Simulation summary

DFT-r2SCAN gives post-spinel Mn2NaO4 an atomic volume of 10.0 Å^3/atom.
DFT-HSE06 gives CaCu2O4 (space group I41/a) a calculated direct gap Eg^dir of 2.31 eV.
DFT-r2SCAN predicts that Sc2Mn3Al (space group C2) has a total magnetic moment per atom of 0.00 Bohr magnetons per atom.
DFT-r2SCAN predicts that Ti6MoCo5 (space group Immm) has a ρ_calc of 6.86 g/cm³, an energy above the lowest-energy combination of other phases of 10 meV atom⁻¹, a cohesive energy (E_coh) of 5.13 eV/atom and a density of states at the Fermi level of 0.50 per eV per atom.
DFT-r2SCAN predicts that the (10-11) face of hexagonal Cu3V2Sb4 (space group P6_3/mmc, #194) has a specific surface energy of 0.95 J m⁻².
DFT-r2SCAN gives hexagonal Fe2LaH6 (space group P6/mmm, #191) an atomic volume of 8.8 Å^3/atom.
DFT-r2SCAN gives orthorhombic VCdCuO4 (space group Cmcm, #63) a total magnetic moment per atom of 0.00 Bohr magnetons per atom.
r²SCAN+rVV10 predicts that cubic InPt2Sc (space group Fm-3m, #225) has a calculated Eg of 0.00 eV.
DFT-r2SCAN predicts that rhombohedral Pt3Na4O8 (space group R-3m, #166) has a calculated Eg of 1.41 eV.
AFQMC on cohesion (with the RPA's size correction) predicts that PbZrO4 (space group P2/c) has a cohesive energy from auxiliary-field quantum Monte Carlo of 5.81 eV/atom and a proportion of the cohesion energy arising from correlation effects of 41 %.
r²SCAN, at 300 K with vibrations gives Sr2RuH6 (space group Fm-3m) a V(300 K) from r2SCAN with phonon contributions of 12.59 Å^3/atom. In experiments on it, the volume is 12.19 Å³/atom (diffraction).
derived from DFT (r²SCAN) gives MoMn2P12 (space group C2/c) an energy gap Eg of the r²SCAN calculation used as input to G₀W₀ of 0.24 eV.